r²SCAN predicts that ordered In0.5Al0.5P in P-4m2 has a mean atomic volume of 23 A^3/atom.

r²SCAN+rVV10 predicts that Bi2Si3O9 in P63/m has a magnetization M of 0.0 Bohr magnetons per atom.

PBEsol, with HSE06's band energies predicts that CaZn2As2 in P-3m1 has a relative contribution of acoustic phonons to the resistivity for conduction electrons, to the nearest 5 per cent of 15 %, an electron transport relaxation time τ_e of 29 fs, a μ_n from full matrix elements, maximum over axes of 280 cm²/(V s), an abs(S) at n_e = 10¹⁸ cm⁻³ (same model) of 440 μV/K, a conduction-band density-of-states mass from the HSE06 band structure of 0.68 mₑ and an ab-plane electron mobility μ_e for tetragonal, trigonal or hexagonal symmetry of 280 cm²/(V s).

G0W0@r²SCAN, with spin-orbit coupling where it matters, at 300 K predicts that Ba2In2O5 (barium indium oxide) in Ima2 has an electron DOS effective mass (G0W0) of 0.26 mₑ.

r²SCAN predicts that K2SnBi in P21/m has an enthalpy of formation of -0.5 eV/atom.

optB86b-vdW predicts that RhIr2Te6 in C2/m has a mean atomic volume of 24 A^3/atom.

r²SCAN+rVV10 predicts that the (001) surface of Ag2CuTaTe4 in P-42m has a surface energy γ of 0.5 J/m2.

Meep, on r²SCAN predicts that CrMnSi2 in P21 (gap: HSE06) has a mask-induced best-focus difference between two pitches of 5.7 nm and a photomask dense-line image contrast of 97.4 %.

an optimally tuned hybrid (PBE-based) predicts that La4Ti3O12 in R-3 has a tuned SR EXX fraction of 21.4 % and a spread Ω of the Wannier function used in the optimal tuning of 1.36 Å².

LDA predicts that the (0001) surface of Y4NiS3 in R-3m (no spin) has a surface energy γ of 1.4 J/m2.

r²SCAN gives LaInO in P4/nmm (temperature: 300) a 4ph scattering rate Γ_4ph normalised by the total rate for heat-carrying modes at 300 K (BTE with r2SCAN force constants) of 12.0 % and a phonon mean free path at 50% cumulative lattice thermal conductivity at 300 K (BTE, r2SCAN) of 3.5 nm.

HSE06 gives Pb3GeTe4 in P4/mmm a calculated smallest direct band-gap energy E_g,dir of 0.91 eV.

hybrid HSE06, at 300 K with vibrations gives La4Bi3 in I-43d a HSE06 volume at 300 K including vibrational effects of 34.85 A^3/atom.

r²SCAN predicts that Y2ZrO5 in Cmcm has a bulk modulus B of 150 GPa.

HSE06 predicts that BaGeTeO6 in P-6c2 has a calculated smallest direct band-gap energy E_g,dir of 5.32 eV.

r²SCAN+rVV10 predicts that the (102) surface of MgHgCd2S4 in I-42m has an E_vac − E_VBM of 6.3 eV.

r²SCAN predicts that BaLaCu10 in Pmmm has a mass per unit volume of 7.84 g/cm³, an energy relative to the most stable decomposition products of 40 meV per atom, an E_coh of 3.79 eV/atom and a DOS(E_F) of 0.48 per eV per atom.

r²SCAN predicts that Ca4Rh3 in C2/c has a magnetization M of 0.0 Bohr magnetons per atom.

HSE06+D3 predicts that RbKTe in P4/nmm has an enthalpy of formation of -1.2 eV/atom.

HSE06 predicts that WFeSi in F-43m has a calculated electronic band gap of 0.6 eV.

r²SCAN+rVV10 gives La3ZnO in Cmcm a mass per unit volume of 6.69 g/cm³, an energy relative to the most stable decomposition products of 37 meV per atom, an E_coh of 4.80 eV/atom and a DOS(E_F) of 0.66 per eV per atom.

r²SCAN, at 300 K with vibrations gives ScNi6Ge4 in R-3m a V(300 K) from r2SCAN with phonon contributions of 12.93 A^3/atom.

r²SCANh gives chalcopyrite silver aluminum diselenide a calculated smallest direct band-gap energy E_g,dir of 2.41 eV, a calculated electronic band gap E_g with SOC included of 2.38 eV, a mass per unit volume of 4.95 g/cm³ and an energy relative to the most stable decomposition products of -66 meV per atom. In the lab, it shows a band gap of 2.55 eV (chalcopyrite), a band gap of 2.55 eV and a density of 5.07 g/cm³ (chalcopyrite, X-ray).

r²SCAN+rVV10 gives Sc4Bi3Se in P4/mmm a mean atomic volume of 25 A^3/atom.